Simulation summary

## Mn2WHf (space group P4/mmm)
r2SCAN meta-GGA results
bare plasma frequency ωpl: 4.31 eV
rms band velocity at the Fermi level: 6.52 ×10⁵ m/s
bulk resistivity × electron mean free path: 17.8 ×10⁻¹⁶ Ω m²
ħω_p,min: 4.30 eV
largest principal plasma frequency: 4.31 eV
figure of merit ρλ along the optimal transport axis: 17.4 ×10⁻¹⁶ Ω m²

## AlNaSeS (space group Cc)
r2SCAN meta-GGA results
calculated Eg: 3.76 eV

## ThOTe (thorium oxytelluride) (space group P4/nmm)
HSE06 hybrid DFT results
calculated Eg: 1.42 eV
measured: optical gap 1.45 eV (at an unstated temperature, by optical absorption, on a single crystal)

## PtIrY2C (space group P4/mmm)
r2SCAN meta-GGA results
ρλ product along the least favorable axis: 19.2 ×10⁻¹⁶ Ω m²

## Cu2AgHS2O10 (space group C2/m)
r2SCAN meta-GGA results
minimum hydrogen–oxygen bond distance d_min: 1.20 Å
minimum sulfur–oxygen bond distance d_min: 1.44 Å
minimum copper–oxygen bond distance d_min: 1.82 Å
minimum silver–oxygen bond distance d_min: 2.58 Å

## ordered K0.5Li0.5Te (space group Pnma)
r2SCAN+rVV10 results
Te–Te nearest-neighbor distance: 2.81 Å
minimum lithium–tellurium bond distance d_min: 2.83 Å
minimum potassium–tellurium bond distance d_min: 3.52 Å

## MgY (space group P4/nmm)
r2SCAN meta-GGA results
magnetic moment: 0.00 Bohr magnetons per atom

## Al8Ir2Si (space group C2/m)
r2SCAN meta-GGA results
incompressibility: 139 GPa

## Fe2Mn5Cr (space group I4/mmm)
r2SCAN with spin–orbit coupling results
magnetic anisotropy constant K: -1.70 MJ/m³
magnetocrystalline anisotropy (MCA): -0.14 meV per magnetic atom
spin magnetization: 1.20 T

## In3AsTe3 (space group Cm)
HSE06 hybrid DFT results
calculated Eg (direct): 0.45 eV
calculated SOC-corrected band gap: 0.36 eV
calculated lowest direct energy gap with spin–orbit effects: 0.36 eV

## ZnLa3N (space group Pm-3m)
r2SCAN+rVV10 results
position of the reflectivity dip: 550 nm
R at the reflectance dip: 58 %

## PdSrGe2Si (space group I4mm)
r2SCAN meta-GGA results
width of the photon-energy range with hyperbolic dispersion: 0.00 eV
mean imaginary part of the interband dielectric function from 800 to 2500 nm: 31

## CoGeSe (space group P21)
r2SCAN meta-GGA results
effective electron mass at 7° to the [10−1] direction: 1.0 mₑ
effective electron mass at 6° to the [101] direction: 1.6 mₑ
conduction-band effective mass along b: 4.8 mₑ

## AlZn2Y2 (space group Cmmm)
r2SCAN meta-GGA results
EFG tensor eigenvalue Vzz for Al: 1.71 ×10²¹ V/m²
EFG asymmetry parameter η at the Al site: 0.31
Al NQCC (absolute value): 6.06 MHz
highest ν_NQR(Al): 1.78 MHz

## Ga3WTi4 (space group I4/mmm)
r2SCAN meta-GGA results
Ti-3d N(EF) per eV per Ti atom: 1.01
W-5d N(EF) per eV per W atom: 0.16
Ga-4s N(EF) per eV per Ga atom: 0.006
Ga-4p N(EF) per eV per Ga atom: 0.11

## FeCr2Ti3(PO4)6 (space group P1)
r2SCAN+U results
E_form: -2.60 eV per atom

## SnNi2Y (space group Fm-3m), Sn-119 Moessbauer spectrometry
r2SCAN meta-GGA results
chemical isomer shift of tin relative to SnO2 or CaSnO3: 1.42 mm/s
quadrupolar splitting for Sn: 0.00 mm/s

## ZnRhCaSi2 (space group I-4m2)
r2SCAN meta-GGA results
incompressibility: 110 GPa

## Ni2Sc3B2N3 (space group I4/mmm)
r2SCAN meta-GGA results
electron occupation of the 3d subshell per nickel atom: 8.7
nickel 3d band centre (filled states only, Fermi level at zero): -2.76 eV
electron occupation of the 3d subshell per scandium atom: 1.5
scandium 3d band centre (filled states only, Fermi level at zero): -3.80 eV
electron occupation of the 2p subshell per boron atom: 2.3
boron 2p band centre (filled states only, Fermi level at zero): -5.07 eV

## Ag2CaO4 (space group Pbcm)
r2SCAN meta-GGA results
effective electron mass in the c direction: 0.50 mₑ
conduction-band effective mass along b: 1.2 mₑ
me*[100]: 4.3 mₑ

## HfTiAs2 (space group P-3m1)
r2SCAN meta-GGA results
mean net atomic charge of Hf from Bader analysis: 1.66 e
mean net atomic charge of Ti from Bader analysis: 1.42 e
mean net atomic charge of As from Bader analysis: -1.54 e

## Sn2Ni6B (space group Fm-3m)
r2SCAN meta-GGA results
G: 52.6 GPa
E-modulus: 144 GPa
Poisson ratio (ν): 0.37
volumetric mass density: 9.27 g/cm3
bulk modulus (K): 184 GPa
universal elastic anisotropy (AU): 0.00

## Cs3Cd2PaO6 (space group P-3m1)
HSE06 hybrid DFT results
calculated Eg: 2.87 eV

## Ru2YbGe2 (space group I4/mmm)
r2SCAN meta-GGA results
real part of the dielectric function at 633 nm: 4.0
imaginary relative permittivity (2nk) at 633 nm: 16